Calculated properties

* KVO3 [Pbcm]: HSE06 calculated direct band gap 4.62 eV [observed: band gap 3.1 eV (powder, 295 K, diffuse reflectance)]
* rhombohedral PaScBa₂O₆ [R-3]: HSE06 calculated direct band gap 5.44 eV
* rhombohedral CuKH₂ [R-3m]: HSE06 calculated direct band gap 3.43 eV
* tetragonal CdCs₃Br₅ [I4/mcm]: HSE06 calculated direct band gap 4.36 eV
* PbP2O6 [P21/c]: r2SCAN calculated direct band gap 5.04 eV
* triclinic Ga₂MgBr₈ [P-1]: HSE06 calculated direct band gap 4.35 eV
* monoclinic SrP₃ [C2/m]: HSE06 calculated direct band gap 0.96 eV
* orthorhombic LiRbCl₂ [Cmcm]: HSE06 calculated direct band gap 6.61 eV
* tetragonal BeLi₂Cl₄ [I-4]: HSE06 calculated direct band gap 7.58 eV
* orthorhombic ZnCsAs [Cmce]: r2SCAN+rVV10 calculated direct band gap 1.09 eV
* hexagonal LiB₃N₃Br [P-6]: HSE06 calculated direct band gap 5.23 eV
* orthorhombic BaSiN₂ [Cmce]: HSE06 calculated direct band gap 4.28 eV [observed: band gap 4.1 eV (powder, diffuse reflectance)]
* calcite-type ScBO3 [R-3c]: HSE06 calculated direct band gap 6.30 eV
* monoclinic BiYPbSe₄ [P2/m]: r2SCAN calculated direct band gap 0.93 eV
* CaHfS3 [Pnma]: HSE06 calculated direct band gap 2.34 eV
* triclinic ReVO₆ [P1]: HSE06 calculated direct band gap 2.24 eV
* trigonal InRbP₂S₆ [P312]: HSE06 calculated direct band gap 3.21 eV, density ρ 2.64 g cm⁻³
* AgBiP2S6 [R3]: HSE06 calculated direct band gap 3.29 eV, density ρ 3.59 g cm⁻³, decomposition energy ΔEd (compound minus competing phases) -14 meV atom⁻¹ [observed: AgBiP2S6 (P-1): band gap 1.7 eV (powder, 295 K, diffuse reflectance)]
* HgPtO2 [C2/m]: HSE06 calculated direct band gap 2.36 eV
* monoclinic ZrCu₂Tl₂Se₄ [C2/m]: HSE06 calculated direct band gap 0.77 eV
* trigonal LaSiAsO₆ [P312]: HSE06 calculated direct band gap 6.50 eV
* vacancy-ordered double perovskite cesium palladium(IV) bromide: r2SCAN+rVV10 calculated direct band gap 0.78 eV
* rhombohedral NbThN₃ [R3c]: HSE06 calculated direct band gap 2.79 eV
* tetragonal TiHf₂GeO₈ [I-4]: HSE06 calculated direct band gap 5.30 eV